Q: What does r²SCAN+rVV10 give for CsHgO (I4/mmm, #139)?
A: The ΔE_f is -0.92 eV/atom.

Q: What does GGA-PBEsol give for MoP (molybdenum phosphide) (P63/mmc, #194)?
A: The ΔE_f is -0.71 eV/atom.

Task: estimate the r²SCAN result for Sr2NF (R-3m).
Answer: ΔE_f -2.07 eV/atom

Task: estimate the r²SCAN result for LaAu5In (I-4m2).
Answer: ΔE_f -0.57 eV/atom

Task: estimate the r²SCAN result for LaBiS3 (P21/m).
Answer: ΔE_f -1.48 eV/atom

Q: What does r²SCAN+rVV10 give for Pd5AlI2 (I4/mmm, #139)?
A: The ΔE_f is -0.42 eV/atom.

Q: What does r²SCAN+D4 give for BiSBr (bismuth sulfide bromide) (P3m1, #156)?
A: The ΔE_f is -0.61 eV/atom.
As measured, BiSBr (Pnma) has a formation enthalpy of -168.2 kJ/mol, or -0.5811 eV/atom (powder, 298 K, decomposition pressure measurements).

Q: What does r²SCAN+D4 give for ZrNBr (zirconium nitride bromide) (Pmmn, #59)?
A: The ΔE_f is -1.92 eV/atom.

Task: estimate the r²SCAN+rVV10 result for ordered BiBr0.5Cl3.5 (P1, #1).
Answer: ΔE_f -0.95 eV/atom

Task: estimate the GGA-PBEsol result for BaB2C5 (C2, #5).
Answer: ΔE_f -0.20 eV/atom

Task: estimate the r²SCAN+U result for Li6CuCo2O6F3 (P-31m, #162).
Answer: ΔE_f -2.11 eV/atom

Q: What does r²SCAN give for BaCa2PbH2 (P-3m1)?
A: The ΔE_f is -0.58 eV/atom.

Task: estimate the r²SCAN+rVV10 result for NaInSnTe4 (I-4, #82).
Answer: ΔE_f -0.47 eV/atom

Q: What does r²SCAN+rVV10 give for SrMnGe (P4/nmm, #129)?
A: The ΔE_f is -0.58 eV/atom.

Task: estimate the HSE result for InPO4 (indium(III) phosphate) (I41/amd, #141).
Answer: ΔE_f -2.07 eV/atom

Task: estimate the GGA-PBE result for SrPd2Si2 (I4/mmm).
Answer: ΔE_f -0.74 eV/atom

Q: What does GGA-PBEsol give for Sr2(CO3)(SeO3) (P21/m, #11)?
A: The ΔE_f is -2.15 eV/atom.

Q: What does r²SCAN+rVV10 give for Sr5Ag6Te2 (P-3m1, #164)?
A: The ΔE_f is -0.75 eV/atom.

Q: What does r²SCAN give for CaLa3Si4 (Amm2)?
A: The ΔE_f is -0.74 eV/atom.

Task: estimate the r²SCAN+rVV10 result for TaOF3 (Imm2).
Answer: ΔE_f -3.35 eV/atom

Q: What does r²SCAN give for ScPdZn (P-62m)?
A: The ΔE_f is -0.71 eV/atom.

Q: What does r²SCAN give for Zn2PdO3 (P42/mmc, #131)?
A: The ΔE_f is -1.24 eV/atom.

Q: What does r²SCANh give for LaTiNbO6 (Pna21)?
A: The ΔE_f is -3.42 eV/atom.

Q: What does r²SCAN+rVV10 give for Hf5NiSb3 (P63/mcm, #193)?
A: The ΔE_f is -0.61 eV/atom.